Computed values

hexagonal ZnO (P63mc) with La substituting for 6.25% of the Zn atoms (2.6×10²¹ cm⁻³), periodic array of neutral dopants, at the undoped r2SCAN lattice, no spin-orbit coupling; LAK on r2SCAN geometries (remark: not checked against measurements); shift on doping of the lowest level into which the valence band edge splits: -0.577 eV; spectral weight of the lowest level into which the valence band edge splits: 9 %; shift on doping of the second-lowest level into which the valence band edge splits: 0.046 eV; spectral weight of the second-lowest level into which the valence band edge splits: 73 %
Rh (Fm3̄m), (110) facet, 16.1 Å slab, relaxed in the 1×1 cell, cut between atomic planes 1.34 Å apart; r2SCAN meta-GGA (remark: r2SCAN probably overstates the clean faces' magnetism); work function: 4.50 eV; vs lab value: work function = 4.8 eV ((110) face)
amorphous SiO2 with 4.1 OH per nm², band of the antisymmetric C-H stretch of CH3 bonded to N (the higher in wavenumber of 2 such; 4 modes per cell) at the reacting site before the step O-H* + O-Hf(C5H5)(NMe2)2* → (O)2Hf(C5H5)(NMe2)* + HNMe2 (earlier: HfCp(NMe2)3 binds at O-H and loses NMe2 as HNMe2), 1.5 nm² cell; DFT (PBEsol) (remark: such values missed their lab check in r2SCAN+rVV10; one small patch, and a learned potential made the glass); harmonic wavenumber (intensity-weighted mean): 2999 cm-1
RhSi (P213), free-standing 0.86 nm diameter [110] nanowire, 30 atoms per repeat, as Rh15Si15, 300 K, current along the wire, by projection on atomic spheres; r2SCAN meta-GGA (remark: magnetic here, unlike the bulk, perhaps spuriously; functionals differ widely on its moments; another spin state competes; the k-mesh may miscount a channel); share of the ballistic conductance (on the undercoordinated atoms): 80.0 %
Σ65 (810)[001] symmetric tilt grain boundary in diamond-cubic Si; HSE06 hybrid DFT (remark: from thin grains and few k-points, so it can be tenths of an eV off); computed band gap: 1.19 eV; highest occupied level relative to the bulk valence band maximum: -0.02 eV; lowest empty level relative to the bulk conduction band minimum: 0.03 eV
the reaction SiH3SiH2SiH2* → SiH3SiH2* + SiH2* on Ni-terminated δ-Ni2Si(100) (axes b < a < c); harmonic transition-state theory on optB88-vdW//rev-vdW-DF2 (remark: the same calculation in rev-vdW-DF2 missed its lab check on barriers; a bond is so stretched that an adsorbate may be little more than its pieces; only an estimate, as no saddle converged); log10 of the backward rate constant in s⁻¹ (300 °C, per site at unit coverages): 5.4
amorphous oxide with a metal composition of In:Ga:Zn = 3:2:1, O atom (bonded to 3 In and 1 Ga; 3.17 Å from the defect) at interstitial H (charge +1; as a hydroxyl; nearest metals Ga at 2.4 Å, Ga at 2.7 Å, In at 2.8 Å, Ga at 3.1 Å and Ga at 3.4 Å); HSE06 on r2SCAN geometries (remark: such values missed their lab check; a learned potential made the glass); quadrupole coupling C_Q of ¹⁷O: 2.66 MHz
bare a-InGaZnO₄ surface, C atom (in C2H6N; bonded to 3 H and N; one of 2 alike) of reacted ZrCp(NMe2)3 (split into C9H17N2Zr (on O and Zn) and C2H6N (on Ga)), coverage 0.86 per nm²; r2SCAN+rVV10 (remark: one small patch, and a learned potential made the glass; other products may be lower); shortest bond length C-H: 1.09 Å; longest bond length C-H: 1.10 Å; bond length C-N: 1.46 Å; height above the adsorbate-free surface's top heavy atom: 0.0 Å